## Rh3AlCo2S8 (R-3m, no. 166), transition: Néel
HSE06 fit to orders results
Néel temperature in the mean-field approximation from a fit to HSE06 energies of magnetic configurations: 92 K
paramagnetic Curie temperature θp by energy-mapping analysis with HSE06: -135 K
width of the magnon spectrum from mapping HSE06 energies of magnetic orders onto a spin model: 19 meV
HSE06 magnon velocity vm by the energy-mapping method: 10.8 km s⁻¹

## Ga6ZnCdLi2As8 (Pmm2, no. 25)
r2SCAN+rVV10 results
formation energy per atom: -0.45 eV per atom

## Ir4OsNiTa3Y3Sb6(0 1 0) (Pmm2, no. 25), no spin
DFT-r2SCAN results
remark: may be polar
surface energy: 1.36 J/m2

## Tb12P3Se10 (R-3m)
DFT-r2SCAN results
volume per atom: 24.9 Å3/atom

## CoVScB6(0 4 1) (Pbam, no. 55), no spin
DFT-r2SCAN results
workfunction: 4.54 eV

## CsSrAsSe4 (P212121)
DFT-HSE06 results
calculated VBM–CBM gap: 1.80 eV

## ScBO3 (R32, no. 155), temperature: 300
Boltzmann equation in r2SCAN results
mean phonon thermal conductivity at room temperature calculated with the r2SCAN functional: 11.8 W/m-K
lattice contribution to the thermal conductivity along the least conducting axis at room temperature, calculated by solving the BTE with the r²SCAN functional: 11.64 W/m-K
κph anisotropy ratio (max/min, 300 K, r2SCAN-BTE): 1.04
mean relative phonon linewidth at room temperature (BTE, r2SCAN): 1.20 %
fractional contribution of intermode tunnelling to κph at room temperature from the phonon Boltzmann equation in r2SCAN: 5.00 %
measured: ScBO3 (R-3c): thermal conductivity 23 W/(m K) (along c, 300 K, absolute steady-state longitudinal heat flow)

## PdMgLiSi (F-43m, no. 216)
DFT-r2SCAN results
density ρ: 4.84 g/cm³
E_coh per atom: 3.53 eV per atom
Fermi-level density of states: 0.274 per eV per atom

## CoBeCuO3 (R3m, no. 160), temperature: 300
r2SCAN+U results
lattice thermal conductivity along the c axis at room temperature (BTE, r2SCAN+U): 68.22 W/m-K

## Ti2O3 (C2/c)
r2SCAN+U results
modulus of rigidity (G): 72 GPa
Young's modulus: 191 GPa
measured: Ti2O3 (R-3c): shear modulus 94.5 GPa

## GaSn9 (I-4)
phonons alone in r2SCAN, at 300 K results
mean free path of conduction electrons at room temperature with the r2SCAN meta-GGA: 12.4 nm

## Ga2Cd2Ag2Te3Se3 (C2, no. 5)
DFT-r2SCAN results
density ρ: 5.72 g/cm³
energy above the lowest-energy combination of other phases: 28 meV atom⁻¹
E_coh per atom: 2.82 eV per atom